Fe₇Ti [Im3̄m, no. 229], neutral Fe vacancy defect (next to 6 Fe and 2 Ti), 32 atoms/cell by PBEsol (remark: doubtful) => average DOS within approximately ±0.4 eV of the Fermi level 0.897 states/eV per atom, spin polarization near the Fermi level 13.10 %, total spin magnetic moment of the cell 50.41 μ_B, largest local spin magnetic moment μ_spin 2.278 μ_B
NpB2C [R-3m], neutral B-on-C antisite, 24-atom cell by PBEsol => average DOS within approximately ±0.4 eV of the Fermi level 1.226 states/eV per atom, spin polarization near the Fermi level 69.47 %, total spin magnetic moment of the cell 18.1 μ_B, largest local spin magnetic moment μ_spin 2.746 μ_B
AgTi₂ [I4/mmm, no. 139] by HSE06 => average DOS within approximately ±0.4 eV of the Fermi level 0.438 states/eV per atom
BIr₂Zn₂ [P4/mbm, no. 127], neutral Zn vacancy defect, 40 atoms/cell by PBEsol => average DOS within approximately ±0.4 eV of the Fermi level 0.337 states/eV per atom
GeCr2VSe2S4 [P1] by BEEF-vdW => average DOS within approximately ±0.4 eV of the Fermi level 0.401 states/eV per atom, spin polarization near the Fermi level 61.30 %, largest local spin magnetic moment μ_spin 2.822 μ_B
Ba₂CuGa₇ [Cmm2, no. 35] by HSE12s (remark: doubtful) => average DOS within approximately ±0.4 eV of the Fermi level 0.300 states/eV per atom
Mn₃Pt [Pm3̄m, no. 221] by r²SCAN => average DOS within approximately ±0.4 eV of the Fermi level 1.101 states/eV per atom, spin polarization near the Fermi level 28.23 %, largest local spin magnetic moment μ_spin 3.077 μ_B; vs measured: ordered moment = 3 μB (for Mn, give or take 0.3, at 77 K, by neutron diffraction, on a powder)
CaPt₂Zn [C2/m, no. 12], neutral H interstitial, 36 atoms/cell by r2SCAN+SOC => average DOS within approximately ±0.4 eV of the Fermi level 0.330 states/eV per atom
B2 rhodium aluminide, Al-site Ru, doped with 12.5% ruthenium by HSE06 => average DOS within approximately ±0.4 eV of the Fermi level 0.311 states/eV per atom, spin polarization near the Fermi level -18.72 %, largest local spin magnetic moment μ_spin 2.548 μ_B
In₄Sb₃Se [I4̄2m, no. 121], Sb-site W (site 2 of 2), site fraction 1/12 by HSE06 => average DOS within approximately ±0.4 eV of the Fermi level 0.182 states/eV per atom
TiW₇ [Im3̄m, no. 229], neutral W vacancy defect (next to 2 Ti and 6 W), 32 atoms/cell by r2SCAN-L => average DOS within approximately ±0.4 eV of the Fermi level 0.594 states/eV per atom
Co₂CrFe [P4/mmm, no. 123], neutral Cr vacancy defect, 32 atoms/cell by r²SCAN (remark: doubtful: the run may have ended in a false, metastable or unconverged electronic or spin state) => average DOS within approximately ±0.4 eV of the Fermi level 1.070 states/eV per atom, spin polarization near the Fermi level -23.21 %, total spin magnetic moment of the cell 42.42 μ_B
D022 niobium trialuminide, Al-site Zr (site 1 of 2), site fraction 1/27 by PBEsol => average DOS within approximately ±0.4 eV of the Fermi level 0.218 states/eV per atom
Co₃Cu₂ [Cm, no. 8], neutral N interstitial, 30 atoms/cell by r2SCAN+rVV10 => average DOS within approximately ±0.4 eV of the Fermi level 0.740 states/eV per atom, spin polarization near the Fermi level -59.32 %, largest local spin magnetic moment μ_spin 1.972 μ_B
AsBaGaRh₂ [I4mm, no. 107], Ga-site Sn, site fraction 1/5 by r²SCAN => average DOS within approximately ±0.4 eV of the Fermi level 0.354 states/eV per atom
Ti2TaSn [P42/mmc], neutral Ta-on-Sn antisite, 32-atom cell by OFR2 => average DOS within approximately ±0.4 eV of the Fermi level 1.244 states/eV per atom